Computed values

Compound; Space group; System; Functional; Remark; Calculated band gap [eV]; expt.
Hg4Zn2Se2STe3; Pm; -; GGA-PBE; -; 0.00; -
Se3Zr; -; nanosheet; r²SCAN; -; 0.96; -
(100) orthorhombic NbO4Sc surface; #31; 6.8 Å film; GGA-PBEsol; -; 2.44; bulk NbO4Sc (monoclinic wolframite-type, P2/c): band gap 4.8 eV (powder, UV-vis diffuse reflectance)
CdI2-type O2Pt; -; nanosheet, 1 layer; HSE03; -; 3.12; O2Pt (P-3m1): band gap 1.8 eV (nanostructure, quoted from Jin et al.)
FeCo6; R-3; -; GGA-PBEsol; -; 0.00; -
TlSbTe2; R-3m; (11-20) surface, 11.2 Å film; HSE; -; 0.34; -
orthorhombic AlIn2N6Sc3; #25; -; HSEsol; -; 2.19; -
(001) C49 Si2Zr surface; -; 7.3 Å film; r2SCAN+rVV10; -; 0.00; bulk Si2Zr (Cmcm): band gap 0 eV (metallic, no gap)
tetragonal O4SiZr; #141; -; GGA-PBEsol; -; 4.70; band gap 7.1 eV (estimate from synchrotron-excited luminescence spectra)
(11-20) trigonal Ge2Pb3Si surface; #156; 4.5 Å film; GGA-PBE; -; 0.34; -
MnCo2; P-3m1; (0001) surface, 5.9 Å film; WC; doubtful; 0.00; -
(001) rutile HfO2 surface; -; 4.8 Å film; LAK; -; 2.83; bulk HfO2 (phase not stated): band gap 5.68 eV (approximate value)
SnGe2Si9; Cm; -; HSE; -; 0.87; -
tetragonal ordered Si0.5Ge2.5N4; #82; -; r2SCAN+rVV10; -; 2.81; -
orthorhombic AlBN2; #26; -; HSE06@PBE; -; 5.39; -
Cu3AlIn2O6; C2/m; (010) surface, 4.7 Å film; GGA-PBEsol; -; 0.33; -